Computed values

MACE-MPA-0+D3(BJ) (machine-learned potential) run on Hf1 Pt1 S2 Se2 in Pm, monoclinic finished: shear modulus (Hill average) = 17.93 GPa, Young's modulus (Hill average) = 46.62 GPa, Poisson's ratio (Hill average) = 0.300
r²SCAN run on Mo1 N2 W1 in P63/mmc, hexagonal finished: density of states within about 0.4 eV of the Fermi level = 0.382 states/eV per atom
TPSS run on Ca2 N2 Zn1 in I4/mmm, tetragonal, H_i^{0}, supercell of 25 atoms finished: theoretical widest gap near the Fermi level = 0.695 eV, theoretical gap between filled and empty levels = 0.000 eV; vs expt.: undoped Ca2 N2 Zn1 (crystalline Ca2 N2 Zn1, I4/mmm): band gap = 1.6 eV (powder)
HSE run on Br6 Cr1 V1, sheet finished: largest spin moment on one atom = 3.139 μB
GGA-PBEsol run on Cu2 Mn1 Sn1 in Cmcm, orthorhombic finished: lattice constant a = 5.489 Å, lattice constant b = 9.613 Å, lattice constant c = 4.305 Å, density = 8.794 g/cm³, mean distance to the nearest neighbour = 2.612 Å, shortest distance between two atoms = 2.547 Å
GGA-PBEsol run on Ge8 Si7 Sn1 in P1, triclinic, v_Si^{0} (site 1 of 7), pure-element reservoirs, 32-atom supercell (remark: doubtful: it includes the strain energy of another functional's geometry) finished: formation energy = 2.03 eV
DFT-LDA run on Ga1 In1 O3 in R32, rhombohedral finished: theoretical widest gap near the Fermi level = 1.385 eV, theoretical gap between filled and empty levels = 1.385 eV; vs expt.: Ga1 In1 O3 (β-Ga2O3 type, C2/m): band gap = 3.3 eV (approximate)
SCAN run on ZnCd3O4 in P-43m (remark: doubtful: the gap is so narrow that the bands may be crossed or inverted) finished: theoretical band gap = 0.10 eV; vs expt.: ZnCd3O4 (alloy, Fm-3m): optical gap = 2.8 eV
GGA-PBE run on Ba2CaHfZr2O9 in Amm2 finished: formation energy = -3.28 eV/atom
MEAM (force field) run on fluorite-type platinum dialuminide(111), 13.6 Å thick film finished: surface energy = 0.56 J/m2
GGA-PBEsol run on Al2 C1 S1 in R3m, rhombohedral finished: theoretical widest gap near the Fermi level = 0.761 eV, theoretical gap between filled and empty levels = 0.761 eV
GGA-PBEsol run on rutile-type iridium oxide(001), 4.7 Å thick film finished: work function = 4.86 eV
HSE06@PBE run on Al1 B1 N2(11-20) in R3m, rhombohedral, 5.7 Å thick film finished: electron affinity = 2.31 eV
PET-OMat-S (machine-learned potential) run on TaWMo in Fmm2, (100) surface, 4.8 Å film finished: surface energy = 3.25 J/m2
r²SCAN run on Ge1 Mo1 Si1(110) in I4mm, tetragonal, 4.6 Å thick film finished: work function = 4.24 eV
GGA-PBE run on anatase-type zirconia(001), 10.7 Å thick film finished: electron affinity = 2.72 eV; vs expt.: ZrO2 (phase not stated): electron affinity = 2.07 eV
LAK run on Ti3CN2 in P-3m1, neutral N vacancy, 24-atom cell, from the pure elements (remark: doubtful: it includes the strain energy of another functional's geometry) finished: formation energy = 2.99 eV
GGA-PBE run on Hf1 Nb1 Te6 Zr1, I_Te (next to 1 Hf and 2 Zr) in a sheet, substituted fraction x = 1/18 (remark: doubtful) finished: work function = 4.53 eV
GGA-PBEsol run on InGaAl2O6 in R3, neutral O interstitial, 40-atom cell, from the pure elements finished: formation energy = 2.43 eV
revPBE run on Cd1 S1 Se1 Zn1 in P3m1, trigonal, v_Cd^{0}, pure-element reservoirs, 36-atom supercell (remark: doubtful: it includes the strain energy of another functional's geometry) finished: formation energy = 2.96 eV
GGA-PBE run on Sc2O2S in P63/mmc, Ti substituting for Sc, 1 in 12 finished: largest spin moment on one atom = 0.932 μB
MACE-MPA-0 (machine-learned potential) run on L12 Pt3Mn in Pm-3m finished: volume = 15.2 Å³/atom; vs expt.: volume = 14.83 Å³/atom (diffraction)
GGA-PBEsol run on C1 O1 Sc2 in R-3m, rhombohedral, v_Sc^{0}, supercell of 28 atoms finished: density of states within about 0.4 eV of the Fermi level = 0.344 states/eV per atom
revPBE run on Mo (molybdenum), (111) face, 8.1 Å thick film finished: density of states within about 0.2 eV of the Fermi level = 0.726 states/eV per atom
GGA-PBE run on TiAu2 in I4/mmm, (100) surface, 8.5 Å film finished: density of states within about 0.2 eV of the Fermi level = 0.840 states/eV per atom, spin polarisation near the Fermi level = 33.94 %, largest spin moment on one atom = 0.945 μB
GGA-PBE run on Au1 Pt1 Sn8(010) in C222, orthorhombic, 5.9 Å thick film finished: surface energy = 0.26 J/m2
GGA-PBEsol run on C3 Hf4 N1 in R-3m, rhombohedral, S_C (site 2 of 2), substituted fraction x = 1/12 (remark: doubtful: it includes the strain energy of another functional's geometry) finished: substitution energy = -0.07 eV
GGA-PBE run on Au1 Pt1(11-20) in P-6m2, hexagonal, 7.0 Å thick film finished: work function = 5.05 eV
r²SCAN+D3(BJ) run on Ge1 Si1 Zr2(100) in Pmn21, orthorhombic, 5.7 Å thick film finished: surface energy = 1.98 J/m2
DFT-LDA run on As3 Mg2 Sn2(11-20) in R3m, rhombohedral, 8.1 Å thick film finished: theoretical band gap = 0.38 eV
r²SCAN run on cubic SbNa3(110), 8.0 Å thick film finished: mean distance to the nearest neighbour = 3.081 Å, distance between the film's outermost nuclei = 5.778 Å, shortest distance between two atoms = 3.010 Å
GGA-PBEsol run on Nb1 O8 Ti2 W1 in Cm, monoclinic (remark: doubtful: the cell isn't fully relaxed) finished: volume = 12.3 Å³/atom